Computed values

## S<sub>3</sub>Sc<sub>2</sub> (Pbcn)
evGW0@r2SCAN results
theoretical E<sub>g</sub>^dir: 3.063 eV
lab value: S3Sc2 (Fddd): band gap = 2.53 eV (powder, diffuse reflection spectroscopy)

## AsGa<sub>5</sub>P<sub>4</sub> (I-4)
DFT (PBEsol) results
static relative permittivity: 13

## Au<sub>5</sub>W (Cmmm)
hybrid DFT (HSE06) results
theoretical band gap: 0.0 eV

## Cd<sub>3</sub>Sn<sub>2</sub>Te<sub>5</sub> (C2/m)
DFT (r2SCAN) results
lowest zone-centre optic mode frequency (negative when imaginary): 30.46 1/cm

## NaO<sub>2</sub>Rh (R3m)
DFT (PBEsol) results
cell volume per atom: 11 Å³ per atom
lab value: NaO2Rh (R-3m): volume = 10.75 Å³/atom (diffraction)

## PbSnO3 (R-3c)
DFT (PBEsol) results
cell length a: 5.782 Å
c-axis lattice parameter: 13.96 Å
mass density: 9.216 g/cm³
mean NN distance: 2.159 Å
lab value: PbSnO3 (phase not stated): density = 8.1 g/cm³

## MoRu (P4/nmm)
hybrid DFT (HSE06) results
N(E) within ~0.2 eV of E<sub>F</sub>: 0.703 states/eV per atom
mean Fermi velocity ⟨v<sub>F</sub>⟩: 4.530 10⁵ m/s

## In<sub>2</sub>MgO<sub>4</sub> (P2<sub>1</sub>/m)
DFT-LDA results
remark: doubtful: it includes the strain energy of another functional's geometry
formation energy from the elements: -2.1 eV atom⁻¹

## Ba<sub>2</sub>O<sub>4</sub>Ta (I4/mmm), under 2 GPa
DFT (r2SCAN) results
cell length a: 4.067 Å
c-axis lattice parameter: 13.34 Å
mass density: 7.819 g/cm³
mean NN distance: 2.206 Å

## half-Heusler HfPdSn (F-43m), +2.4% (111) biaxial strain
PET-OMat-S (machine-learned potential) results
strain energy E<sub>s</sub>: 16.28 meV per atom
direction-averaged in-plane stress σ<sub>ip</sub> (positive for tension): 4.898 GPa

## Mg<sub>4</sub>NiRh (Cmmm), -1% (010) biaxial strain
hybrid DFT (HSE06) results
lowest zone-centre optic mode frequency (negative when imaginary): 144.1 1/cm

## Mo<sub>3</sub>W (Pm-3n), at the lattice parameters of Ta<sub>3</sub>W
TM results
remark: doubtful
N(E) within ~0.2 eV of E<sub>F</sub>: 0.519 states/eV per atom

## Be<sub>3</sub>Cd<sub>2</sub>Se<sub>7</sub>Zn<sub>2</sub> (R3m)
PET-OMAD-S (machine-learned potential) results
polycrystalline shear modulus in the Voigt-Reuss-Hill approximation: 27.14 GPa
VRH-averaged elastic modulus E: 71.07 GPa
elastic modulus C<sub>11</sub>: 96.71 GPa
elastic modulus C<sub>12</sub>: 40.34 GPa
elastic modulus C<sub>13</sub>: 39.39 GPa
elastic modulus C<sub>33</sub>: 131.7 GPa

## Ge<sub>7</sub>Si (Cm), [100]–[010] shear strain: +6.75%
r2SCAN+D3(BJ) results
strain energy E<sub>s</sub>: 15.17 meV per atom
τ<sub>shear</sub>: 3.226 GPa

## C<sub>2</sub>SiZr<sub>3</sub> (P6<sub>3</sub>/mmc)
WC results
N(E) within ~0.4 eV of E<sub>F</sub>: 0.279 states/eV per atom

## InMgRhTi (F-43m)
DFT-LDA results
cell volume per atom: 16 Å³ per atom

## ScTiY (I4mm)
DFT (PBEsol) results
bulk modulus K: 57 GPa

## BePbSn<sub>2</sub>Te<sub>4</sub> (P2/m)
hybrid DFT (HSE06) results
remark: doubtful: it includes the strain energy of another functional's geometry
formation energy from the elements: -0.1 eV atom⁻¹

## P<sub>2</sub>TaV (Imm2)
PET-MAD-S 1.6 (machine-learned potential) results
lowest zone-centre optic mode frequency (negative when imaginary): 169.0 1/cm

## AlCaInTe<sub>4</sub> (P4/nbm)
PET-MAD-S 1.6 (machine-learned potential) results
lowest zone-centre optic mode frequency (negative when imaginary): 45.10 1/cm
average lattice thermal conductivity at room temperature: 1.102 W m-1 K-1
300 K lattice thermal conductivity (LTC) transverse to the c axis: 0.827 W m-1 K-1
κ<sub>L</sub> along the c axis at room temperature: 1.653 W m-1 K-1
average lattice thermal conductivity of the isotopically pure crystal at room temperature: 1.111 W m-1 K-1

## GaGeAs (R-3m)
DFT (r2SCAN) results
mass density: 5.236 g/cm³
mean NN distance: 2.451 Å
cell length a: 4.004 Å
c-axis lattice parameter: 29.78 Å
average distance from the As site to its 4 nearest neighbors: 2.468 Å

## CdI2-type S<sub>2</sub>Si, -0.5% uniaxial deformation along [11-20]
HSE06+BSE results
binding energy of the first direct exciton: 0.351 eV

## CuAu-ordered AlGaN2 (P-4m2)
PBE0 results
remark: doubtful: it includes the strain energy of another functional's geometry
mixing energy relative to GaN and AlN in the F-43m structure: 0.717 meV per atom

## HfNb (P2<sub>1</sub>/m)
HSEsol results
bulk modulus K: 134 GPa